Computed values

formula  symmetry  system  observed  theory  result
Ga$_2$GeSbAs  No. 44  -  -  r2SCAN+rVV10  shear modulus G 42 GPa; elastic modulus 104 GPa
Tl$_2$VO$_3$  No. 11  -  -  r2SCAN+U  bulk modulus 33 GPa
Li$_3$Hf$_5$Co$_3$Ni$_2$Ge$_5$  No. 5  -  -  r2SCAN+rVV10  cell volume per atom 14 Å³/atom
HgFe$_2$O$_4$  No. 227  -  -  r2SCAN+U  shear modulus G 44 GPa; elastic modulus 121 GPa
orthorhombic perovskite CaRuO$_3$  -  -  -  r2SCAN meta-GGA  largest local moment 1.13 Bohr magnetons; spontaneous magnetization 0.41 T; magnitude of the spin polarisation of the Fermi-level density of states 100 %; ferromagnetic stabilization energy relative to the lowest competing magnetic order 35 meV per magnetic atom
wurtzite BAs  -  -  BAs (cubic (zinc blende), F-43m): band gap 1.82 eV (single crystal, 300 K, UV-visible absorption)  HSE06 hybrid DFT  calculated band gap 1.8 eV
RbIr2B2  I4/mmm  -  -  r2SCAN meta-GGA  magnetic moment 0.0 μ_B/atom
La$_2$BiV$_3$O$_{12}$  No. 15  -  -  HSE06 hybrid DFT  calculated band gap 4.1 eV
Be2SiO4  I-42d  temperature: 300, grain: 20  -  r2SCAN meta-GGA  lattice thermal conductivity along the most conductive direction at 300 K (BTE, r2SCAN) 85.62 W/m-K; isotopically pure average lattice thermal conductivity at 300 K (r2SCAN, BTE) 86.26 W/m-K; relative weight of four-phonon processes in the scattering of heat-conducting phonons at 300 K (r2SCAN Boltzmann transport) 2.0 %; thermal-conductivity-weighted median phonon mean free path at 300 K from r2SCAN BTE calculations 124.7 nm; lattice thermal conductivity κ$_a$ at 300 K from r2SCAN BTE calculations 85.62 W/m-K; κ$_L$ along b at 300 K (r2SCAN, phonon BTE) 85.62 W/m-K
Zn$_3$BeS$_4$  No. 215  temperature: 300  -  Boltzmann equation in r2SCAN  avg. lattice thermal conductivity (LTC) at 300 K with the r2SCAN meta-GGA 18.0 W/m-K; lattice thermal conductivity along the least conductive direction at 300 K (BTE, r2SCAN) 18.01 W/m-K; max-to-min anisotropy ratio of the phonon thermal conductivity at 300 K from r²SCAN BTE calculations 1.00; average phonon broadening relative to mode frequency at 300 K from the BTE with the r2SCAN functional 0.83 %; ratio of coherence conductivity κ$_c$ to total lattice thermal conductivity κ$_L$ at 300 K (BTE with the r2SCAN functional) 1.06 %
CsHTe  No. 87  -  -  Meep, on r2SCAN+rVV10 with the gap of HSE06  extinction ratio of the wire grid at 193 nm 19.3 dB; wire-grid transmittance T at λ = 193 nm 31 %
LiBiS$_2$  No. 227  -  -  r2SCAN, of the electrons alone, at long wavelengths  refractive index anisotropy (Δn) 0.000; index of refraction 2.920